Calculated properties

Compound & Symmetry & measured & Functional & Result \\
\hline
Hg$_{5}$Cl$_{4}$ & C2/m, #12 & - & HSE06 hybrid DFT & computed direct band gap 2.63 eV \\
RbAuCrO$_{4}$ & Cmcm, #63 & - & HSE06 hybrid DFT & computed direct band gap 2.19 eV \\
Au4O(SO4) & P-4 & - & HSE06 hybrid DFT & computed direct band gap 3.35 eV \\
LuSBr & Pmmn, #59 & - & HSE06 hybrid DFT & computed direct band gap 3.84 eV \\
SnWO4 & C2/c & SnWO4 (β, P213): band gap 2.7 eV (approximate) & HSE06 hybrid DFT & computed direct band gap 3.49 eV \\
BiAlTeO$_{6}$ & Pna2$_{1}$, #33 & - & HSE06 hybrid DFT & computed direct band gap 4.75 eV; computed E$_{g}$ (with SOC) 4.34 eV; calculated density 7.28 g/cc; energy relative to the most stable decomposition products 57 meV/atom \\
CsICl$_{2}$ & R$\bar{3}$m, #166 & density 3.86 g/cm³ & HSE06+D3 & computed direct band gap 3.73 eV; calculated density 4.03 g/cc; energy relative to the most stable decomposition products -57 meV/atom \\
BaSrTi$_{2}$O$_{6}$ & Cm, #8 & BaSrTi2O6 (alloy, Pm-3m): smallest direct gap 3.96 eV (film, optical transmittance) & HSE06 hybrid DFT & computed direct band gap 3.97 eV \\
Li$_{2}$SrTiO$_{4}$ & I$\bar{4}$2m, #121 & - & r2SCAN meta-GGA & computed direct band gap 5.28 eV \\
Ruddlesden-Popper Sr$_{2}$SnO$_{4}$ & I4/mmm, #139 & Sr2SnO4 (Cmce): optical gap 4.6 eV (roughly, at an unstated temperature, by optical absorption) & HSE06 hybrid DFT & computed direct band gap 4.96 eV; calculated density 5.75 g/cc; energy relative to the most stable decomposition products 9 meV/atom \\
rucklidgeite (PbBi2Te4) & R-3m & - & HSE06 hybrid DFT & computed direct band gap 0.94 eV \\
Cd$_{7}$Se$_{6}$Br$_{2}$ & P$\bar{4}$m2, #115 & - & HSE06 hybrid DFT & computed direct band gap 1.79 eV \\
Ba$_{2}$Cd$_{2}$SbAs$_{2}$ & C2/m, #12 & - & HSE06 hybrid DFT & computed direct band gap 0.63 eV \\
Na4LiAlS4 & I222 & - & HSE06 hybrid DFT & computed direct band gap 4.20 eV; calculated density 2.02 g/cc; energy relative to the most stable decomposition products 5 meV/atom \\
AgCN & R3m, #160 & - & HSE06 hybrid DFT & computed direct band gap 4.92 eV \\
CeGeO4 & I41/amd & - & HSE06 hybrid DFT & computed direct band gap 3.33 eV \\